K₂Be₂SnF₈ in No. 166 | DFT (r2SCAN) | volume 13 Å³ per atom
RbSrCrCl₆ in No. 163 | r2SCAN+U+rVV10 | volume 31 Å³ per atom
Tb₂CuGe₄O₁₂ in No. 2 | DFT (r2SCAN) | volume 13 Å³ per atom [experiment: volume 13.33 Å³/atom (diffraction)]
Ac₃AsS₅Cl₂ in No. 9 | r2SCAN+rVV10 | volume 27 Å³ per atom
Zr₃Pd₂Ga₄ in No. 12 | DFT (r2SCAN) | volume 17 Å³ per atom
CaPdSn₆ in No. 38 | DFT (r2SCAN) | volume 26 Å³ per atom
Sc₂Mg₅Zn in No. 38 | DFT (r2SCAN) | volume 21 Å³ per atom
TiVN₂ in No. 123 | DFT (r2SCAN) | volume 9 Å³ per atom
tetragonal Ca₃Mn₂O₇ | r2SCAN+U | volume 11 Å³ per atom [experiment: Ca3Mn2O7 (Cmcm): volume 11.21 Å³/atom (diffraction)]
V2CuGa in P4/mmm | DFT (r2SCAN) | volume 13 Å³ per atom
KNa3Zr2Se6 in C2/m | r2SCAN+rVV10 | volume 25 Å³ per atom
SrNpVO6 in P312 | DFT (r2SCAN) | volume 15 Å³ per atom
Hf₄Fe₃Al₁₆ in No. 123 | DFT (r2SCAN) | volume 16 Å³ per atom
ScNiAs in No. 62 | DFT (r2SCAN) | volume 15 Å³ per atom
LiCmOSe in No. 129 | DFT (r2SCAN) | volume 18 Å³ per atom
Sc2Rh3Si in R-3m | DFT (r2SCAN) | volume 16 Å³ per atom
C₂₂H₂₈MnN₄O₆ in No. 2 | r2SCAN+rVV10 | volume 9 Å³ per atom
Rb₂NaCeF₈ in No. 119 | DFT (r2SCAN) | volume 18 Å³ per atom
Pd8Ge2As in Immm | DFT (r2SCAN) | volume 15 Å³ per atom
LaPtCuSn₂ in No. 11 | DFT (r2SCAN) | volume 22 Å³ per atom
RbCdRhF₆ in No. 74 | DFT (r2SCAN) | volume 17 Å³ per atom
Rb2NaZnCl5 in Cmc21 | r2SCAN+rVV10 | volume 28 Å³ per atom
PtCu5Au2 in I4/mmm | DFT (r2SCAN) | volume 14 Å³ per atom
Sr₄Au₅Ge₂ in No. 10 | DFT (r2SCAN) | volume 26 Å³ per atom